Simulation summary

We ran PET-OMat-S+D3(BJ) (machine-learned potential) on TiSe2I2 [C2/m] and found that its VRH shear modulus G is 10.86 GPa, its VRH-averaged elastic modulus E is 27.48 GPa and its ν (Hill average) is 0.266. When Mg3GeO [Pm-3m] is calculated with rev-vdW-DF2, the VRH shear modulus G is 59.80 GPa, the VRH-averaged elastic modulus E is 143.6 GPa, the C11 is 160.7 GPa, the C12 is 39.60 GPa, the C44 is 59.31 GPa and the ν (Hill average) is 0.201. We ran PET-OMAD-S (machine-learned potential) on CsScSSe [R3m] and found that its VRH shear modulus G is 26.48 GPa, its VRH-averaged elastic modulus E is 66.49 GPa, its C11 is 76.04 GPa, its C12 is 27.85 GPa, its C13 is 24.63 GPa and its C33 is 104.2 GPa. We ran PBEsol on InAl2Sb3 [Pmn21] and found that its VRH shear modulus G is 25.92 GPa, its VRH-averaged elastic modulus E is 66.28 GPa, its ν (Hill average) is 0.278, its empirical Vickers hardness estimate is 3.914 GPa and its speed of sound (longitudinal, polycrystalline) is 4.206 km s⁻¹. When Cu5NiCo2 [I4/mmm] is calculated with PET-OMat-S (machine-learned potential), the VRH shear modulus G is 55.76 GPa, the VRH-averaged elastic modulus E is 149.6 GPa, the highest Γ-point phonon frequency of the simulation cell is 273.3 cm-1, the Ni3Co–Cu3Co mixing energy (Pm-3m endmembers as reference) is 11.63 meV per atom, the ν (Hill average) is 0.342 and the speed of sound (longitudinal, polycrystalline) is 5.096 km s⁻¹. When FrLuSe2 [P63/mmc] is calculated with PET-MAD-S 1.6 (machine-learned potential), the VRH shear modulus G is 19.60 GPa, the VRH-averaged elastic modulus E is 49.27 GPa, the C11 is 65.72 GPa, the C12 is 19.27 GPa, the C13 is 16.37 GPa and the C33 is 68.85 GPa. When La3HF2Cl6 [Cm] is calculated with rVV10, the VRH shear modulus G is 17.03 GPa, the VRH-averaged elastic modulus E is 43.50 GPa, the highest Γ-point phonon frequency of the simulation cell is 1060 cm-1, the LaHCl2–LaFCl2 mixing energy (R3m endmembers as reference) is 0.182 meV per atom and the ν (Hill average) is 0.278. We ran PET-MAD-S 1.6 (machine-learned potential) on W2Ag2CuAl3 [P4mm] and found that its VRH shear modulus G is 56.88 GPa, its VRH-averaged elastic modulus E is 152.8 GPa, its C11 is 228.0 GPa, its C12 is 162.5 GPa, its C13 is 111.7 GPa and its C33 is 239.2 GPa. We ran MACE-MPA-0 (machine-learned potential) on ordered K0.5Rb1.5LiBi [Pm] and found that its VRH shear modulus G is 7.39 GPa, its VRH-averaged elastic modulus E is 18.48 GPa, its highest Γ-point phonon frequency of the simulation cell is 402.3 cm-1, its Rb2LiBi–K2LiBi mixing energy (Cmcm endmembers as reference) is 2.796 meV per atom, its ν (Hill average) is 0.250 and its speed of sound (longitudinal, polycrystalline) is 2.449 km s⁻¹. We ran PET-OMAD-S (machine-learned potential) on Ti3AlN4 [Pm-3m] and found that its VRH shear modulus G is 179.6 GPa, its VRH-averaged elastic modulus E is 444.8 GPa, its highest Γ-point phonon frequency of the simulation cell is 609.9 cm-1, its AlN–TiN mixing energy (Fm-3m endmembers as reference) is 98.86 meV per atom, its ν (Hill average) is 0.238 and its speed of sound (longitudinal, polycrystalline) is 10.09 km s⁻¹. When PdPt3As8 [R-3] is calculated with PBEsol, the VRH shear modulus G is 83.97 GPa, the VRH-averaged elastic modulus E is 212.1 GPa, the highest Γ-point phonon frequency of the simulation cell is 280.2 cm-1, the PtAs2–PdAs2 mixing energy (Pa-3 endmembers as reference) is 0.661 meV per atom, the ν (Hill average) is 0.263 and the speed of sound (longitudinal, polycrystalline) is 5.108 km s⁻¹. When Mg4SbPN6 [Cm] is calculated with PET-OMAD-S (machine-learned potential), the VRH shear modulus G is 69.49 GPa, the VRH-averaged elastic modulus E is 177.7 GPa, the ν (Hill average) is 0.278, the speed of sound (longitudinal, polycrystalline) is 7.737 km s⁻¹, the shear sound speed (polycrystalline) is 4.287 km s⁻¹ and the elastic Debye temperature θ_D is 617.2 K. When GdOH [P4/nmm] is calculated with HSE06, the VRH shear modulus G is 90.87 GPa, the VRH-averaged elastic modulus E is 223.6 GPa, the C11 is 300.5 GPa, the C12 is 52.03 GPa, the C13 is 77.71 GPa and the C33 is 231.8 GPa. When SrAlSnH [P3m1] is calculated with PET-OMat-S+D3(BJ) (machine-learned potential), the VRH shear modulus G is 32.74 GPa, the VRH-averaged elastic modulus E is 78.65 GPa, the C11 is 113.0 GPa, the C12 is 29.45 GPa, the C13 is 23.62 GPa and the C33 is 48.95 GPa. When MgGa2O3Se [P1] is calculated with SevenNet-l3i5 (machine-learned potential), the VRH shear modulus G is 29.29 GPa, the VRH-averaged elastic modulus E is 77.11 GPa, the ν (Hill average) is 0.317, the speed of sound (longitudinal, polycrystalline) is 5.040 km s⁻¹, the shear sound speed (polycrystalline) is 2.611 km s⁻¹ and the elastic Debye temperature θ_D is 344.9 K. We ran PET-OMat-S (machine-learned potential) on Ti4MoAl3 [I4/mmm] and found that its VRH shear modulus G is 38.92 GPa, its VRH-averaged elastic modulus E is 105.9 GPa, its C11 is 215.0 GPa, its C12 is 42.24 GPa, its C13 is 119.9 GPa and its C33 is 138.5 GPa. We ran PET-OMAD-S (machine-learned potential) on Pb2GeSi [I212121] and found that its VRH shear modulus G is 16.44 GPa, its VRH-averaged elastic modulus E is 43.82 GPa, its highest Γ-point phonon frequency of the simulation cell is 331.1 cm-1, its ν (Hill average) is 0.333, its speed of sound (longitudinal, polycrystalline) is 3.042 km s⁻¹ and its shear sound speed (polycrystalline) is 1.524 km s⁻¹. We ran PET-OMat-S (machine-learned potential) on BaIrRhC2 [I-4m2] and found that its VRH shear modulus G is 48.84 GPa, its VRH-averaged elastic modulus E is 129.1 GPa, its C11 is 252.2 GPa, its C12 is 165.7 GPa, its C13 is 19.89 GPa and its C33 is 215.9 GPa. When BaZnSi [P-6m2] is calculated with PET-OMat-S (machine-learned potential), the VRH shear modulus G is 28.06 GPa, the VRH-averaged elastic modulus E is 68.91 GPa, the C11 is 89.20 GPa, the C12 is 24.34 GPa, the C13 is 20.68 GPa and the C33 is 72.38 GPa. We ran PBEsol on BaCaPBr [R3m] and found that its VRH shear modulus G is 17.95 GPa, its VRH-averaged elastic modulus E is 45.64 GPa, its C11 is 60.85 GPa, its C12 is 21.42 GPa and its C13 is 21.68 GPa. We ran PET-OMAD-S+D3(BJ) (machine-learned potential) on Ag2MgSnS3Se [Cm] and found that its VRH shear modulus G is 14.31 GPa, its VRH-averaged elastic modulus E is 39.84 GPa, its ν (Hill average) is 0.392, its speed of sound (longitudinal, polycrystalline) is 4.101 km s⁻¹, its shear sound speed (polycrystalline) is 1.731 km s⁻¹ and its elastic Debye temperature θ_D is 204.3 K. We ran MACE-MPA-0 (machine-learned potential) on TaRuZnNi [Pmmm] and found that its VRH shear modulus G is 67.26 GPa, its VRH-averaged elastic modulus E is 182.1 GPa, its ν (Hill average) is 0.354, its speed of sound (longitudinal, polycrystalline) is 4.966 km s⁻¹, its shear sound speed (polycrystalline) is 2.363 km s⁻¹ and its elastic Debye temperature θ_D is 328.4 K. When SrZrSi2O7 [C2] is calculated with rigid-ion Morse (force field), the VRH shear modulus G is 63.80 GPa, the VRH-averaged elastic modulus E is 167.2 GPa, the ν (Hill average) is 0.311, the speed of sound (longitudinal, polycrystalline) is 7.616 km s⁻¹, the shear sound speed (polycrystalline) is 3.991 km s⁻¹ and the elastic Debye temperature θ_D is 564.1 K. We ran PET-OMAD-S (machine-learned potential) on β-yttrium pyrosilicate and found that its VRH shear modulus G is 59.33 GPa, its VRH-averaged elastic modulus E is 156.0 GPa, its ν (Hill average) is 0.315, its speed of sound (longitudinal, polycrystalline) is 7.381 km s⁻¹, its shear sound speed (polycrystalline) is 3.836 km s⁻¹ and its elastic Debye temperature θ_D is 544.2 K. In the lab, it shows a shear modulus of 65 GPa, a Young's modulus of 170 GPa and a Poisson's ratio of 0.32. We ran PET-OMat-S (machine-learned potential) on CoPdNi2 [P4/mmm] and found that its VRH shear modulus G is 84.52 GPa, its VRH-averaged elastic modulus E is 217.5 GPa, its C11 is 243.4 GPa, its C12 is 130.6 GPa, its C13 is 135.9 GPa and its C33 is 239.6 GPa. We ran PET-OMAD-S (machine-learned potential) on Cu2ZrBi2 [P-3m1] and found that its VRH shear modulus G is 18.20 GPa, its VRH-averaged elastic modulus E is 47.66 GPa, its C11 is 113.1 GPa, its C12 is 45.20 GPa, its C13 is 19.70 GPa and its C33 is 39.89 GPa. When Be2Cd3S3Te2 [R3m] is calculated with PET-OMat-S (machine-learned potential), the VRH shear modulus G is 14.29 GPa, the VRH-averaged elastic modulus E is 39.15 GPa, the C11 is 59.98 GPa, the C12 is 45.35 GPa, the C13 is 33.39 GPa and the C33 is 116.1 GPa. We ran PBEsol on Ba2PtH4 [I4/mmm] and found that its VRH shear modulus G is 15.63 GPa, its VRH-averaged elastic modulus E is 41.38 GPa, its C11 is 75.42 GPa, its C12 is 24.93 GPa and its C13 is 22.93 GPa. We ran EAM (force field) on Mg2ZrCu [I4/mmm] and found that its VRH shear modulus G is 29.58 GPa, its VRH-averaged elastic modulus E is 79.24 GPa, its C11 is 121.0 GPa, its C12 is 56.70 GPa, its C13 is 75.33 GPa and its C33 is 88.16 GPa. We ran PET-OMAD-S (machine-learned potential) on LaAgGa6 [P4/mmm] and found that its VRH shear modulus G is 15.75 GPa, its VRH-averaged elastic modulus E is 43.87 GPa, its C11 is 76.80 GPa, its C12 is 70.69 GPa, its C13 is 52.15 GPa and its C33 is 111.7 GPa. We ran MACE-MPA-0 (machine-learned potential) on PdFeOTe [P4/nmm] (remark: doubtful: this method may have relaxed the cell to another structure than the given one) and found that its VRH shear modulus G is 22.76 GPa and its VRH-averaged elastic modulus E is 63.04 GPa. We ran PET-OMAD-S (machine-learned potential) on TaCuZn2 [P4/mmm] and found that its VRH shear modulus G is 51.26 GPa, its VRH-averaged elastic modulus E is 137.4 GPa, its C11 is 202.2 GPa, its C12 is 103.8 GPa, its C13 is 133.0 GPa and its C33 is 152.4 GPa.